Computed values

formula & symmetry & case & lab value & method & result \\
\hline
TlAc3O3 & C2/m & - & - & HSE & calculated SOC-corrected band gap 0.00 eV \\
Lu2(CN2)3 & R-3c & - & - & r²SCAN & slope of E_g versus pressure -5.9 meV/GPa; calculated volume deformation potential of the band gap a_V 0.41 eV; calculated dE_g^dir/d ln V 0.76 eV; bulk modulus (K) 69.7 GPa \\
K8Sb2Se & Immm & - & - & r²SCAN+rVV10 & K 3p PDOS per atom integrated over occupied states 6.0; occupied K 3p band center relative to the valence band maximum -14.89 eV; Sb 5s PDOS per atom integrated over occupied states 1.8; occupied Sb 5s band center relative to the valence band maximum -7.29 eV; Sb 5p PDOS per atom integrated over occupied states 4.8; occupied Sb 5p band center relative to the valence band maximum -0.41 eV \\
Pd7Al2Sn & I4/mmm & - & - & r²SCAN & plasma frequency 4.46 eV; √⟨v_F²⟩ 6.66 ×10⁵ m/s; ρλ 17.7 ×10⁻¹⁶ Ω m²; minimum plasma frequency 4.26 eV; maximum plasma energy ħω_p 4.56 eV; ρλ along the most favorable axis 17.6 ×10⁻¹⁶ Ω m² \\
K2BeTe2 & Ibam & - & - & r²SCAN+rVV10 shifted to the HSE06 gap & photon energy at which the direct absorption coefficient reaches 1 μm⁻¹ 3.52 eV; calculated onset energy in excess of the band gap E_g 0.19 eV; photon energy at which the direct absorption coefficient reaches 10 μm⁻¹ 4.02 eV; direct absorption coefficient at 589 nm 0.00 per μm; η_max of an ideal 0.5 μm thick solar cell (direct transitions only) 1.1 % \\
α-As & - & - & volume = 21.30 Å³/atom (4 K, diffraction) & r²SCAN+rVV10 & cell volume per atom 21.9 Å³/atom \\
K3Cd2Cl7 & I4/mmm & - & - & r²SCAN+rVV10 & energy above the ground-state hull 49 meV/atom; cohesive energy E_c 3.07 eV atom⁻¹; calculated density 2.88 g/cm^3 \\
La3P2Te & P-3m1 & - & - & r²SCAN+rVV10 & shear modulus 41.6 GPa; tensile modulus 105 GPa; Poisson coefficient 0.26; calculated density 5.68 g/cm^3; bulk modulus (K) 71.7 GPa; universal anisotropy index A^U 1.1 \\
LiFe6Ge5 & R-3m & - & - & r²SCAN & unscreened Drude plasma frequency ħω_p 2.22 eV; unscreened plasma energy (minimum over polarisation directions) 1.76 eV; ħω of the lowest plasmon 18.31 eV; solar absorptance at zero transmittance 45 %; luminous transmittance T_lum for a 10 nm thin film 22 %; bandwidth of hyperbolic dispersion 0.00 eV \\
Y8CuAl2 & C2/m & - & - & r²SCAN & Y 4d PDOS per atom integrated over occupied states 2.1; barycentre of the filled part of the Y 4d band referenced to the Fermi energy -1.21 eV; Cu 3d PDOS per atom integrated over occupied states 9.7; barycentre of the filled part of the Cu 3d band referenced to the Fermi energy -3.18 eV; Al 3p PDOS per atom integrated over occupied states 2.5; barycentre of the filled part of the Al 3p band referenced to the Fermi energy -1.64 eV \\
ZnMnAl4Se8 & P-4 & - & - & r²SCAN+rVV10 & effective mass of electrons 0.80 m₀ \\
C6H10CoO6 & C2/c & - & - & r²SCAN+U+rVV10 shifted to the HSE06 gap & refractive index in the long-wavelength limit 1.68; ε_∞ 2.81; 589 nm refractive index 1.71; birefringence in the long-wavelength limit 0.174; birefringence Δn at 589 nm 0.208; V_d 23 \\
pyrargyrite Ag3SbS3 & R3c & - & C11 = 52.7 GPa (pyrargyrite, single crystal), C12 = 26.3 GPa (pyrargyrite, single crystal), C13 = 28 GPa (pyrargyrite, single crystal), C33 = 35.6 GPa (pyrargyrite, single crystal), C44 = 11.6 GPa (pyrargyrite, single crystal) & r²SCAN+rVV10 & elastic constant C11 49.7 GPa; elastic constant C12 31.3 GPa; elastic constant C13 32.2 GPa; elastic constant C33 37.8 GPa; elastic constant C44 9.2 GPa; elastic constant C14 -6.0 GPa \\
TiNi3Al2 & P-3m1 & - & - & r²SCAN & σ_abs/V for a small spherical nanoparticle in water at λ = 400–700 nm 13 μm²/μm³; σ_abs/V for a small spherical nanoparticle in water at λ = 700–1350 nm 7.5 μm²/μm³ \\
Ru2GaP & P4/mmm & - & - & r²SCAN & average net Bader charge per Ru atom -0.23 e; average net Bader charge per Ga atom 0.53 e; average net Bader charge per P atom -0.07 e \\
NiPt2Au & R-3m & - & - & r²SCAN & mean Bader atomic volume of nickel 10.3 Å^3; mean Bader atomic volume of platinum 16.6 Å^3; mean Bader atomic volume of gold 16.4 Å^3 \\
MgCu2Al & Fm-3m & - & - & r²SCAN & ε″ (interband, 0.5 eV) 20; ε″ (interband, 0.75 eV) 7.9; ε″ (interband, 1 eV) 11; ε″ (interband, 1.25 eV) 10; ε″ (interband, 1.5 eV) 7.7; ε″ (interband, 2 eV) 36 \\
Pd7ZnP2Te2 & I4/mmm & - & - & r²SCAN & CIE 1976 lightness 86; a* value -1; color parameter b* 5; chroma C* 5 \\
KAtBr4 & I4/mcm & - & - & HSE & calculated smallest direct gap 2.82 eV; calculated SOC-corrected band gap 2.61 eV; calculated direct band gap with SOC 2.61 eV \\
BaMgIrZn2 & P4/mmm & - & - & r²SCAN & plasma frequency 4.39 eV; √⟨v_F²⟩ 5.79 ×10⁵ m/s; ρλ 16.7 ×10⁻¹⁶ Ω m²; minimum plasma frequency 4.31 eV; maximum plasma energy ħω_p 4.42 eV; ρλ along the most favorable axis 16.5 ×10⁻¹⁶ Ω m² \\
NbV3W & C2/m & - & - & r²SCAN & average net Bader charge per Nb atom 0.02 e; average net Bader charge per V atom 0.38 e; average net Bader charge per W atom -1.17 e \\
ordered MgHf0.5Zr0.5N2 & P2/m & - & - & r²SCAN & cell volume per atom 11.3 Å³/atom \\
VS2 & C2/m & - & - & r²SCAN+rVV10 & average net Bader charge per V atom 1.58 e; average net Bader charge per S atom -0.79 e \\
La2Cu4GaSn3 & P-4m2 & 119Sn Mössbauer spectroscopy & - & r²SCAN & average Mössbauer isomer shift (IS) referenced to CaSnO3 or SnO2 1.75 mm/s \\